With MACE-MPA-0 (machine-learned potential), we obtain for rhombohedral Mg2Hg2ZnS5 [#160] an average volume per atom of 24.1 A^3/atom.
Calculations on rhombohedral RbRhS2 [#166] with r²SCAN yield a calculated density of 4.972 g/cm^3, a mean nearest-neighbor separation of 2.622 Å, a unit cell dimension a of 3.707 Å, a length of lattice vector c of 21.26 Å and a mean distance between the rubidium site and the 6 closest atoms of 3.224 Å.
With WC, we obtain for orthorhombic Cs2SnBrCl3I2 [#42] (remark: doubtful: it includes the strain energy of another functional's geometry) a formation enthalpy of -1.37 eV/atom.
Calculations on B1 CsF (uniaxially strained by +1.6% along [001], zero transverse strain) with HSE06@PBE yield a computed E_gap of 7.31 eV. When unstrained CsF (Fm-3m) is measured, the band gap is 9.9 eV.
Calculations on triclinic ordered Sn0.2Ge0.7Si0.1 [#1] with GGA-PBEsol yield a Voigt–Reuss–Hill shear modulus of 41.04 GPa, a Hill-averaged Young's modulus of 100.9 GPa, a highest Gamma-point phonon wavenumber of the calculated cell of 366.6 cm^-1, an excess enthalpy over a mechanical mixture of I-4 Ge9Si and I-4 Sn9Si of 20.04 meV/atom, a polycrystalline Poisson's ratio ν (Hill average) of 0.229 and a Vickers hardness predicted by an empirical model of 6.197 GPa.
With PET-OMat-S (machine-learned potential), we obtain for trigonal MgLaNi2Ga2 [#164] a Voigt–Reuss–Hill shear modulus of 36.26 GPa, a Hill-averaged Young's modulus of 94.58 GPa, a C11 of 146.9 GPa, a C12 of 54.27 GPa, a C13 of 52.10 GPa and a C33 of 118.2 GPa.
With GGA-PBEsol, we obtain for CuMoO4-III (biaxially strained by -4.5% in the (010) plane) (remark: not the ground state; doubtful: two programs disagree under PBEsol) an average DOS within approximately ±0.4 eV of the Fermi level of 0.366 states/eV per atom, a largest single-site spin moment (m_max) of 0.000 μ_B and a strain energy Es of 26.86 meV/atom.
Calculations on HgBeZn2S2Se2 [P2] with r2SCAN+D3(BJ) (remark: doubtful: it includes the strain energy of another functional's geometry) yield a formation enthalpy of -0.76 eV/atom.
With PET-OMat-S+D3(BJ) (machine-learned potential), we obtain for ScPS2Se2 [C2] a frequency of the lowest Γ-point optical mode (negative values denote imaginary frequencies) of 50.45 cm^-1.
With GGA-PBEsol, we obtain for orthorhombic ZrNiGeSi [#31] a formation enthalpy of -0.61 eV/atom.
Calculations on monoclinic MoSbAs [#12] with r²SCAN yield a calculated density of 8.239 g/cm^3, a mean nearest-neighbor separation of 2.690 Å, a unit cell dimension a of 9.791 Å, a cell length b of 3.438 Å, a length of lattice vector c of 7.962 Å and an angle β between the conventional lattice vectors a and c of 118.3 °.
Calculations on cubic MnZrF6 [#225] with PBEsol+DMFT yield a maximum dynamically screened moment of a d shell in the paramagnetic state of 4.915 μ_B and an instantaneous d-shell moment (maximum over sites) of 4.924 μ_B.
Calculations on hexagonal CuSc4C2S [#187] with PET-OMat-S (machine-learned potential) yield a C44 of 36.07 GPa, a polycrystalline Poisson's ratio ν (Hill average) of 0.284, a longitudinal sound velocity vl (polycrystalline) of 6.403 km s⁻¹, an isotropic aggregate VS of 3.514 km s⁻¹ and a θD from elastic constants of 465.6 K.
With GGA-PBEsol, we obtain for cubic HfNbMo2 [#225] a C44 of 37.62 GPa, a direction-averaged ωp of 8.163 eV, a bulk resistivity × MFP, directional mean of 5.182 10⁻¹⁶ Ω m², a polycrystalline Poisson's ratio ν (Hill average) of 0.385, a longitudinal sound velocity vl (polycrystalline) of 4.846 km s⁻¹ and an isotropic aggregate VS of 2.095 km s⁻¹.
Calculations on cubic RbTcF6 [#225] (biaxially strained by +2% in the (110) plane) with BEEF-vdW (remark: doubtful: the average over energy may be far from the value at the Fermi level itself, and can even change the other way) yield an average DOS within approximately ±0.2 eV of the Fermi level of 2.076 states/eV per atom.
Calculations on CoPt3 [C2/m] (+1.2% biaxial strain in the (001) plane) with r²SCAN yield a net magnetization of 0.79 Bohr magnetons per atom. When unstrained Co0.25Pt0.75 (Pm-3m) is measured, the saturation moment per atom is 0.7 μB.
With PET-OMat-S (machine-learned potential), we obtain for RuNiAl2 [Fm-3m] a Voigt–Reuss–Hill shear modulus of 83.99 GPa, a Hill-averaged Young's modulus of 217.9 GPa, a C11 of 251.1 GPa, a C12 of 143.1 GPa, a C44 of 113.0 GPa and a polycrystalline Poisson's ratio ν (Hill average) of 0.297.
Calculations on tetragonal TaNb2N3 [#123] with GGA-PBEsol yield an average volume per atom of 12.5 A^3/atom.
Calculations on monoclinic NaICl2 [#15] with WC yield a computed E_gap of 1.67 eV.
With r2SCAN+rVV10, we obtain for trigonal SrPbHg2O2S2 [#156] (remark: without LO-TO splitting) a maximum zone-center phonon frequency (no LO-TO splitting) of 496 cm^-1.
Calculations on rhombohedral CuInAl3GaO8 [#160] (biaxially strained by -1.5% in the (0001) plane) with mBEEF yield a computed minimum direct band gap of 0.328 eV.
Calculations on tetragonal Zr3NbZn2 [#123] with r²SCAN yield an average volume per atom of 19.1 A^3/atom.
With GFN1-xTB (tight binding), we obtain for zinc blende InN (-4.5% equibiaxial strain in (110), other strain components zero) (remark: without LO-TO splitting) a maximum zone-center phonon frequency (no LO-TO splitting) of 472 cm^-1. As measured, InN (F-43m) has a highest zone-centre phonon of 457 cm⁻¹ (film, Raman scattering).
Calculations on tetragonal SrGa2B2N [#139] with HSE yield a formation enthalpy of -0.32 eV/atom.
With GGA-PBEsol, we obtain for rhombohedral Hg4BeSeTe4 [#160] an average volume per atom of 30.8 A^3/atom.
With PBEsol+D3(BJ), we obtain for trigonal K3H2F [#164] (remark: doubtful) a hole conductivity effective mass (directional harmonic mean) of 2.494 mₑ.
With HSE, we obtain for orthorhombic Ba4Li3AgP4 [#44] a computed E_gap of 1.39 eV.
With PET-OMat-S (machine-learned potential), we obtain for SrYPt2Zn2 [P-3m1] (remark: without LO-TO splitting) a maximum zone-center phonon frequency (no LO-TO splitting) of 191 cm^-1.
Calculations on cubic Zr3MnO [#221] with GGA-PBEsol yield a formation enthalpy of -1.04 eV/atom.
Calculations on orthorhombic La2PtCu [#38] (-3.6% equibiaxial strain in (100), other strain components zero) with mBEEF yield an average DOS within approximately ±0.2 eV of the Fermi level of 0.843 states/eV per atom and a mean Fermi speed of 3.936 10⁵ m/s.
With HISS, we obtain for tetragonal Li4IClBr2 [#82] an average volume per atom of 25.4 A^3/atom.
With HSE, we obtain for tetragonal CaMnRhP2 [#119] (remark: without LO-TO splitting) a maximum zone-center phonon frequency (no LO-TO splitting) of 403 cm^-1.